Computed values

With GGA-PBEsol, we obtain for a (10-10) film of Hf2Ni4ZnIn (about 7 Å thick) a workfunction of 4.07 eV. Calculations on a sheet of Hf1 I6 Na2 in R3̄ (layer count 2) with mBEEF yield an ionization potential of 7.11 eV. Calculations on Fe1 Pd1 Rh1 in P4/nmm with GGA-PBEsol yield an atomic volume of 13.2 Å^3/atom. Calculations on a sheet of ordered BiOCl₀.₅Br₀.₅ (-2% in-plane biaxial strain) with GGA-PBEsol yield a calculated widest gap in the density of states around E_F of 2.626 eV and a calculated occupied-unoccupied gap of 2.626 eV. With HSE06+D3, we obtain for a sheet of Sn3ZnO4 in Amm2 (2 layers) a cleavage energy E_cl of 0.32 J/m². With r²SCAN+SOC, we obtain for the (100) surface of Ge1 Ru2 Ta1 in I4/mmm (10.3 Å thick film) a workfunction of 4.55 eV. With r2SCAN meta-GGA, we obtain for bismuth incorporated on the mercury sublattice (BiHg) (site 2 of 2) in Hg2 S4 Si1 in I4̄ (on 1 of 10 sublattice sites) an a-axis lattice constant of 5.544 angstrom, a lattice parameter c of 10.91 angstrom, a doped-site bond distance d_avg, averaged over the 4 nearest neighbours of 2.722 angstrom and a relative change in mean atomic volume of 2.793 %. With HSE06 hybrid DFT, we obtain for the (100) surface of Al1 Ca2 F8 in C2/m (8.8 Å thick film) a calculated VBM–CBM gap of 0.00 eV. With HSE06 hybrid DFT, we obtain for the (110) surface of LaNb2O6 in C2/m (11.0 Å film) a workfunction of 2.99 eV. With r2SCAN meta-GGA, we obtain for Al1 Cu12 Ti3 in Fmm2 a calculated VBM–CBM gap of 0.00 eV. Calculations on SnGe9Si6 in R3m with r2SCAN meta-GGA yield an a-axis lattice constant of 3.986 angstrom and a lattice parameter c of 78.27 angstrom. With PET-OMat-S (machine-learned potential), we obtain for strontium thioaluminate in I422 a bulk modulus K of 36 GPa. Calculations on the (11-20) surface of V3Mo2 in R-3m (8.5 Å film) with HSE06 hybrid DFT yield a workfunction of 4.71 eV. Calculations on lead incorporated on the magnesium sublattice (PbMg) in Au3 Mg2 Sc2 Zn1 in P4̄m2 (on 1 of 8 sublattice sites) with GGA-PBEsol yield an energy of substitution of 0.82 eV. Calculations on germanium incorporated on the aluminum sublattice (GeAl) (13-fold site) in Al8 Cu1 Rh2 in C2/m (on 1 of 24 sublattice sites) with HISS yield a density of states within about 0.4 eV of the Fermi energy of 0.206 states/eV per atom. With GGA-PBEsol, we obtain for Pt1 Ti5 Zn2 in C2/m a density of states within about 0.4 eV of the Fermi energy of 1.205 states/eV per atom. With HSE06 hybrid DFT, we obtain for Cu3 Pt1 in Pm3̄m a density of states within about 0.4 eV of the Fermi energy of 0.278 states/eV per atom. Experiment gives PdTe (P63/mmc) a volume of 21.17 Å³/atom (diffraction). With GGA-PBEsol, we obtain for kotulskite (PdTe) in P63/mmc an atomic volume of 21.2 Å^3/atom. With r²SCAN+D3(BJ), we obtain for vanadium incorporated on the tin sublattice (site 1 of 4) in ordered SnS₀.₇₅Se₀.₂₅Te in P3m1 (on 1 of 12 sublattice sites) a density of states within about 0.4 eV of the Fermi energy of 0.307 states/eV per atom. With DFT-LDA, we obtain for the (100) surface of double perovskite Sr₂IrCuO₆ (5.3 Å thick film) (remark: not the ground state) a magnetic moment per atom of 0.00 μ_B/atom. Calculations on the (100) surface of Mg1 Sn2 Y1 in I4/mmm (6.8 Å thick film) with r2SCAN meta-GGA yield a γ_surf of 0.69 J/m². Calculations on germanium incorporated on the silicon sublattice (GeSi) (site 4 of 4) in Hf2 Ni1 Pd1 Si4 in Pm (on 1 of 16 sublattice sites) with r2SCAN meta-GGA yield an a-axis lattice constant of 6.033 angstrom, a lattice constant b of 3.047 angstrom, a lattice parameter c of 6.807 angstrom, a doped-site bond distance d_avg, averaged over the 10 nearest neighbours of 2.769 angstrom and a relative change in mean atomic volume of 0.694 %. With DFT-LDA, we obtain for the (100) surface of YSc4AlN6 in C2/m (14.2 Å film) a workfunction of 3.41 eV. With PBEsol+D3, we obtain for the (100) surface of Cl1 Cs1 O2 in Cmcm (9.7 Å thick film) an ionization potential of 4.41 eV.